crystal; space group; case; experiment; functional; remark; result
NaAuTeSe2; C2/c; -; -; DFT (PBEsol); -; bulk elastic modulus 27 GPa
Ti6C; P-31m; fixed Sc6C cell; -; PBEsol+DMFT; -; "maximum PM-phase persistent d-shell moment 0.266 μB; instantaneous d-shell moment (maximum over sites) 1.681 μB; quasiparticle mass renormalization 1.319"
Hf2SiGe3; C2; -; -; DFT (PBEsol); -; average volume per atom 17 Å³/atom
C30H32N2O2; P-1; -; -; rVV10; without LO-TO splitting; top zone-centre optical mode 3126 cm^-1
Ti2Mo5Co; Pmmm; +2% uniaxial strain along [100]; -; HSEsol; -; calculated bandgap 0.0 eV
InGa3SbAs3; P3m1; -; -; PET-OMat-S (machine-learned potential); -; average volume per atom 27 Å³/atom
Ru3AlCo3; R3m; -2.4% uniaxial strain along [0001]; -; r2SCAN meta-GGA; not the ground state; magnetization M 1.2 μB per atom
Ba2SnSeS6; Pmn2_1; -; -; r2SCAN meta-GGA; -; average electron effective mass 0.30 m_0
Sn2Ge3Se2Te3; Imm2; ε_[001] = +3%, uniaxial; -; HSE06 hybrid DFT; -; calculated bandgap 0.2 eV
YNbO4; P-4m2; -; YNbO4 (C2/c): band gap 4.4 eV (transmittance); B1WC; -; calculated bandgap 3.0 eV
Pb2ZnSSe2; Cmc2_1; -; -; AM05; -; hole eff. mass (directional harmonic avg.) 0.438 m_0
Sr4Tl2Ge2BiAs; Pm; -; -; mBEEF; -; N(E) within ~0.2 eV of E_F 0.127 states/eV per atom